First-principles data

crystal	symmetry	system	method	remark	result	observed
monoclinic HfZr₂CrN₄	C2	-	r²SCAN	-	volume 11.3 Å³/atom	-
Ge4SSeTe2	C2/m	-	SevenNet-0 (machine-learned potential)	-	volume 24.4 Å³/atom	-
C28H24N2O4S4	P-1	-	HSE06+D3(BJ)	-	calculated band gap 1.77 eV	-
TaMoN2	P-6m2	-	TM	-	volume 10.5 Å³/atom	-
rhombohedral Pb₂CaB₆O₁₂	R3̄	ε_biax = -1.5% in the (0001) plane	r²SCAN+rVV10	-	harmonic mean of the directional hole effective masses 1.514 mₑ; strain-induced change in total energy 3.784 meV atom⁻¹; mean in-plane stress σ∥ (positive = tensile) -3.187 GPa	-
tetragonal Cs₄RbAuO₂Te	P4/mmm	lattice parameters set to Cs₄RbAuO₂Se values	r²SCAN	-	electron effective mass m* 0.91 mₑ	-
cubic NbNi₂	Fd3̄m	(001) in-plane biaxial strain of +1.6%, no out-of-plane cell relaxation	r²SCAN	-	calculated band gap 0.00 eV	-
L10 AuCu	-	-	DFT-LDA	-	calculated band gap 0.00 eV	-
trigonal VSeTe	P3m1	-	TASK	-	magnetic moment 0.46 μ_B/atom	-
tetragonal Nb₃Si₂	P4/mbm	-	GGA-PBEsol	-	ρ 7.127 g cm⁻³; average nearest-neighbor distance ⟨dNN⟩ 2.528 Å; a 6.704 Å; c-axis length 3.472 Å; average distance from the Nb site to its first coordination shell 2.638 Å	-
tetragonal PbZnSe₂	I4̄2d	-	GGA-PBEsol	-	calculated band gap 0.76 eV	-
T′-phase La₂CuO₄	-	-	r²SCAN	doubtful: it includes the strain energy of another functional's geometry	formation enthalpy -2.93 eV per atom	-
tetragonal LaTi₂FeN	P4/mmm	under 3 GPa pressure	GGA-PBEsol	-	electronic DOS in a window of about ±0.2 eV centered on the Fermi energy 1.090 states/eV per atom; spin polarisation of the electronic states near the Fermi level 3.38 %; maximum site-projected spin moment 1.802 μB	-
SrV10O15	Cmce	+3% uniaxial strain along [010]	PBEsol+SOC	-	maximum site-projected spin moment 1.390 μB; maximum absolute site-resolved orbital moment m_orb 0.036 μB	-
rhombohedral CaCoPd₂Ga₄	R3̄m	-	GGA-PBEsol	-	magnetic moment 0.06 μ_B/atom	-
cubic Pt₇Cu	Fm3̄m	+1% [111] uniaxial strain	MEAM (force field)	-	strain-induced change in total energy 0.927 meV atom⁻¹; uniaxial normal stress (compression negative) 2.005 GPa	-
tetragonal Li₃VO₄	I4/mmm	lattice parameters set to Li₃NbO₄ values	M11	-	calculated smallest direct gap 6.753 eV	unstrained Li3VO4 (Pmn21): optical gap = 3.87 eV (single crystal, UV-visible transmission edge)
MoMnFeGa	F-43m	-	r²SCAN	-	single-crystal elastic constant C44 138.2 GPa; νH 0.286; longitudinal sound velocity vl (polycrystalline) 6.755 km/s; polycrystalline transverse sound velocity 3.699 km/s; θD^el 530.0 K	-
orthorhombic Sr₂Mn₄Si₃Ge	Amm2	-	optB86b-vdW	-	electronic DOS in a window of about ±0.2 eV centered on the Fermi energy 0.589 states/eV per atom; spin polarisation of the electronic states near the Fermi level -29.65 %; maximum site-projected spin moment 1.993 μB	-
orthorhombic AgSbS₂	Pnma	-	HSE	-	a 6.292 Å; lattice parameter b 3.882 Å; c-axis length 15.68 Å; ρ 5.096 g cm⁻³; average nearest-neighbor distance ⟨dNN⟩ 2.488 Å; distance from silver to the closest atom in its first coordination shell 2.553 Å	AgSbS2 (phase not stated): density = 5.2 g/cm³
CeNiSi	P63/mmc	-	r²SCAN	-	single-crystal elastic constant C44 42.93 GPa; νH 0.342; longitudinal sound velocity vl (polycrystalline) 4.902 km/s; polycrystalline transverse sound velocity 2.402 km/s; θD^el 303.2 K	-
tetragonal LaRuCrSi₂	I4̄m2	-	GGA-PBEsol	-	a 4.109 Å; c-axis length 10.23 Å; ρ 6.692 g cm⁻³; average nearest-neighbor distance ⟨dNN⟩ 2.558 Å	-
orthorhombic Zr₂TaNbGe₂	Immm	(001) in-plane biaxial strain of +2.4%, no out-of-plane cell relaxation	r²SCAN	-	strain-induced change in total energy 22.85 meV atom⁻¹; mean in-plane stress σ∥ (positive = tensile) 7.838 GPa	-
CaCuAsF	P4/nmm	+0.5% uniaxial strain along [100]	GGA-PBEsol	-	electronic DOS in a window of about ±0.2 eV centered on the Fermi energy 0.402 states/eV per atom; strain-induced change in total energy 0.219 meV atom⁻¹; uniaxial normal stress (compression negative) 0.282 GPa	-
trigonal ZnSb₂O₆	P3̄1m	-	DFT-LDA	doubtful	harmonic mean of the directional hole effective masses 3.073 mₑ	-
cubic CsPbCl₃	Pm3̄m	(001) in-plane biaxial strain of +1%, no out-of-plane cell relaxation	GGA-PBEsol	-	strain-induced change in total energy 1.207 meV atom⁻¹; mean in-plane stress σ∥ (positive = tensile) 0.629 GPa	-
RbReF6	Fm-3m	-	PBEsol+SOC	-	maximum site-projected spin moment 1.429 μB; maximum absolute site-resolved orbital moment m_orb 0.732 μB	-
MnW3Co8	P-4m2	-	HSE	-	calculated band gap 0.00 eV	-
trigonal CdZn₅Se₄Te₂	P31m	ε_biax = +0.8% in the (0001) plane	GGA-PBEsol	-	harmonic mean of the directional hole effective masses 0.221 mₑ; strain-induced change in total energy 0.946 meV atom⁻¹; mean in-plane stress σ∥ (positive = tensile) 0.886 GPa	-
trigonal Ga₂Al₄AsBi₅	P3m1	ε_biax = -2% in the (112̄0) plane	r²SCAN	-	volume 29.7 Å³/atom	-
orthorhombic Fe₃Co₃Mn₂	Fmmm	-	GGA-PBEsol	doubtful	formation enthalpy -0.03 eV per atom	-
tetragonal CaTaNO₂	I4/mcm	-	sX-LDA	-	calculated smallest direct gap 2.070 eV; harmonic mean of the directional hole effective masses 0.370 mₑ	CaTaNO2 (Pnma): optical gap = 2.4 eV (powder, diffuse reflectance onset)